| Formula | Space group | System | Method | Result | experimental value |
|---|---|---|---|---|---|
| orthorhombic Au$_2$Cs$_4$AsSb | Amm2, #38 | - | PBEsol | cell volume per atom 37.8 Å3/atom | - |
| TaRuCoGa | F-43m | -1% biaxial strain in the (111) plane | PBEsol | electronic density of states near the Fermi level (within about 0.2 eV) 0.540 states/eV per atom; average Fermi velocity 2.742 10⁵ m/s; degree of spin polarisation around E$_F$ 49.70 %; largest local spin magnetic moment μ$_{spin}$ 0.770 Bohr magnetons; magnetocrystalline anisotropy energy (MAE, easy axis positive) -0.009 meV/atom; volumetric magnetocrystalline anisotropy K$_{mc}$ (positive for easy axis, negative for easy plane) -0.104 MJ/m³ | - |
| Pt2VMo2Se10 | P-3m1 | - | rVV10 | electronic density of states near the Fermi level (within about 0.4 eV) 0.562 states/eV per atom; degree of spin polarisation around E$_F$ 23.81 %; largest local spin magnetic moment μ$_{spin}$ 1.306 Bohr magnetons | - |
| cubic Co$_4$NbLu | F$\bar{4}$3m, #216 | - | MACE-MPA-0 (machine-learned potential) | lowest q = 0 optical phonon frequency ν$_{opt}$ (minus sign if imaginary) 104.0 cm-1 | - |
| orthorhombic Al$_2$MnGe | Cmcm, #63 | - | PET-OMat-S (machine-learned potential) | VRH shear modulus G 61.15 GPa; VRH-averaged elastic modulus E 156.6 GPa; ν (Hill average) 0.280; longitudinal wave speed c$_L$ in a polycrystal 6.274 km/s; isotropic aggregate V$_S$ 3.466 km/s; elastic Debye temperature θ$_D$ 468.3 K | - |
| trigonal BS (boron monosulfide) | P$\bar{3}$m1, #164 | - | PBEsol+D3 | second-order elastic constant C$_{33}$ 42.59 GPa; second-order elastic constant C$_{44}$ 7.78 GPa; ν (Hill average) 0.218 | - |
| C7H12Cl6N6O6 | C2 | at 1 GPa | vdW-DF-cx | cell volume per atom 10.8 Å3/atom | C7H12Cl6N6O6 (C2) at ambient pressure: volume 12.30 Å³/atom (295 K, diffraction) |
| orthorhombic Zn$_2$CuAu | Pmmn, #59 | (001) plane strained biaxially by -2.4%, remaining dimensions unchanged | HSEsol | computed energy gap 0.00 eV | - |